{"compound": "monoclinic Ir₄Si₅ (iridium silicide)", "space_group": "P2₁/m", "method": "DFT (r2SCAN)", "V/N [Å^3/atom]": 14}
{"compound": "LaHfN2", "space_group": "R-3m", "method": "DFT (r2SCAN)", "modulus of elasticity in shear [GPa]": 125, "Young's modulus E [GPa]": 309}
{"compound": "tetragonal AsSiTi", "space_group": "P4/nmm", "system": "spin-orbit: if heavy", "method": "phonons alone in r²SCAN, at 300 K", "ρph(300 K) from r2SCAN with any SOC correction [μΩ-cm]": 22.25, "r2SCAN electron mean free path at 300 K, including any spin-orbit correction [nm]": 7.6}
{"compound": "rhombohedral CoTiSe (cobalt titanium selenide)", "space_group": "R3m", "method": "DFT (r2SCAN)", "ρ [g/cm^3]": 6.83, "formation energy with respect to competing phases [meV atom⁻¹]": 433, "cohesive energy [eV atom⁻¹]": 4.41, "DOS(EF) [per eV per atom]": 0.27}
{"compound": "delafossite AgInO₂", "space_group": "R-3m", "method": "DFT (r2SCAN)", "V/N [Å^3/atom]": 15, "observed": "volume 14.63 Å³/atom (diffraction)"}
{"compound": "rhombohedral LaAuO₂ (lanthanum gold oxide)", "space_group": "R-3m", "method": "G0W0@r²SCAN", "theoretical difference between the direct and fundamental G0W0 band gaps without excitonic effects [eV]": 0.10}
{"compound": "orthorhombic B₂CMg", "space_group": "Amm2", "system": "(110)-oriented surface", "method": "DFT (r2SCAN)", "work function φ [eV]": 3.9}
{"compound": "InNb2O6", "space_group": "P42/mnm", "method": "DFT (r2SCAN)", "V/N [Å^3/atom]": 12}